DFT results

PBEsol gives a tungsten dopant on a scandium site in B2 ScAl in Pm-3m, cubic (1 in 16) a DOS near EF (about ±0.4 eV) of 0.673 states/eV per atom.

PBE gives the (10-10) surface plane of TaGeC2 in P63mc, hexagonal (14.1 Å film) (remark: doubtful: it includes the strain energy of another functional's geometry) a specific surface energy of 1.63 J/m².

MACE-MPA-0 (machine-learned potential) predicts that CoNiGeSi in Pmc21 has a polycrystalline shear modulus in the Voigt-Reuss-Hill approximation of 65.93 GPa, a VRH Young's modulus of 173.8 GPa, a ν (Hill average) of 0.318, a longitudinal wave speed cL in a polycrystal of 5.870 km s⁻¹, a transverse sound velocity vt of the polycrystalline aggregate of 3.035 km s⁻¹ and a ΘD (elastic) of 434.0 K.

rigid-ion Morse (force field) predicts that SnSi2O6 in C2, monoclinic has a cell volume per atom of 14.8 Å³ per atom.

r2SCAN gives the (110) surface plane of SiO2 in I-4, tetragonal (12.5 Å film) (remark: doubtful: it includes the strain energy of another functional's geometry) a specific surface energy of 1.78 J/m². Experiment gives SiO2 (phase not stated) a mean surface energy of 0.307 J/m² (silica).

PBEsol gives a tin dopant on an antimony site in CsRbSb2O6 in Fm-3m, cubic (25% Sn) a DOS near EF (about ±0.4 eV) of 0.344 states/eV per atom.

mBJ gives a bismuth dopant on a magnesium site (site 2 of 2) in Mg2GeSiO6 in R3, rhombohedral (1 in 8) a theoretical widest DOS gap near the Fermi level EF of 4.592 eV and a theoretical electronic gap between occupied and empty levels of 0.000 eV.

PBE+D3(BJ) gives Se in Cmmm, orthorhombic a DOS near EF (about ±0.4 eV) of 0.549 states/eV per atom.

PBEsol gives LaB6 in Pm-3m, cubic a lattice parameter along the a axis of 4.129 Å. When LaB6 (Pm-3m) is measured, a = 4.156 Å (cubic hexaboride).

LDA predicts that the (10-10) surface of wurtzite CdSe in P63mc (11.1 Å film) has an ionisation energy of 5.79 eV. Experiment gives CdSe (wurtzite, P63mc) an ionisation energy of 6.62 eV (photothreshold).

PET-OMat-S (machine-learned potential) gives Si5Ge3Sn2 in R3m a single-crystal elastic constant C44 of 35.07 GPa.

PET-OMat-S (machine-learned potential) predicts that a cadmium dopant on an aluminum site in wurtzite AlN in P63mc, hexagonal (1 in 18) has an energy of substitution of 5.38 eV.

optB86b-vdW gives vulcanite CuTe in Pmmn a theoretical band gap Eg of 0.00 eV.

PBE gives Al substituting for Pb in tetragonal PbTiO3 in P4mm (10% Al) a theoretical widest DOS gap near the Fermi level EF of 2.284 eV and a theoretical electronic gap between occupied and empty levels of 0.000 eV.

PBE predicts that B20 RuGe in P213 has a lattice parameter along the a axis of 4.888 Å, a crystal density of 9.877 g/cm³, an average nearest-neighbor distance of 2.469 Å and a shortest nearest-neighbor distance of 2.469 Å. Experiment gives RuGe (P213) a = 4.846 Å (FeSi type, x-ray diffraction).

PET-OMat-S (machine-learned potential) gives CaCdF4 in P4/mmm, tetragonal a cell volume per atom of 13.9 Å³ per atom.

r2SCAN+rVV10 predicts that the (0001) surface plane of LuAl3 in P63/mmc, hexagonal (9.2 Å film) (remark: doubtful: it includes the strain energy of another functional's geometry) has a specific surface energy of 1.53 J/m².

PBE gives the (100) surface of Ge2Si3 in C2/m (9.8 Å film, hydrogen-capped) a theoretical smallest valence-to-conduction band gap at the same k-point of 1.020 eV.

PBE gives the (100) surface plane of RuSeTe in Pmn21, orthorhombic (9.8 Å film) an ionisation energy of 4.87 eV.

SevenNet-0 (machine-learned potential) predicts that the (110) surface of LiRh2As in Fm-3m (10.3 Å film) has a specific surface energy of 1.08 J/m².

PBEsol+D3(BJ) predicts that a two-dimensional structure of Cd3HgCl5Br3 in Cm, monoclinic (2 layers) (remark: doubtful) has an ionisation energy of 7.39 eV.

PBE gives the (010) surface plane of α-SnS in Pnma, orthorhombic (8.0 Å film) an ionisation energy of 5.06 eV. In experiments on SnS (Pnma), the ionisation energy is 4.71 eV (single crystal, 300 K, XPS).

PBE gives Y3LuO6 in R3, rhombohedral (remark: doubtful: it includes the strain energy of another functional's geometry) a mixing energy relative to Y2O3 and Lu2O3 in the R-3c structure of -0.147 meV atom⁻¹.

PBE predicts that a (001)-oriented slab of Co (about 14 Å thick, with Fe for the outermost Co) has a workfunction of 4.72 eV.

LDA gives CsRb3WSeO6 in P3 a formation energy of -1.85 eV atom⁻¹.

PBE predicts that the (11-20) surface plane of FePd in R-3m, rhombohedral (4.1 Å film) has a DOS near EF (about ±0.2 eV) of 1.039 states/eV per atom, a spin polarization near the Fermi level of -62.67 % and a maximum site-projected spin moment of 3.039 μ_B.

PBE predicts that the (111) surface plane of NaTl-type LiZn in Fd-3m, cubic (14.0 Å film) (remark: doubtful: it includes the strain energy of another functional's geometry) has a specific surface energy of 0.80 J/m².

r2SCAN predicts that a neutral germanium-on-silicon antisite (next to 1 Ge, 2 Si and 1 Sn) in Sn3Si8Ge in P31m, trigonal (36-atom cell) has a theoretical electronic gap between occupied and empty levels of 0.000 eV.

optB88-vdW predicts that a silver dopant on a platinum site in MnP-type PtSi (25% Ag) has a DOS near EF (about ±0.4 eV) of 0.316 states/eV per atom.

r2SCAN gives BaGaAu4 in P6/mmm a cell volume per atom of 23.4 Å³ per atom.

PBE gives C substituting for P in Al2NP in R3m (1 in 7) a lattice parameter along the a axis of 3.418 Å, a unit-cell parameter c of 17.32 Å, an average nearest-neighbor distance at the 4-coordinate dopant site of 1.954 Å and a per-atom volume change ΔV/V0 of -4.593 %.

HSE06@PBE predicts that the (110) surface plane of cubic double perovskite Ba2YTaO6 (9.0 Å film) has a theoretical band gap Eg of 3.74 eV. As measured, bulk Ba2YTaO6 (Fm-3m) has a band gap of 4.6 eV (powder, diffuse reflectance).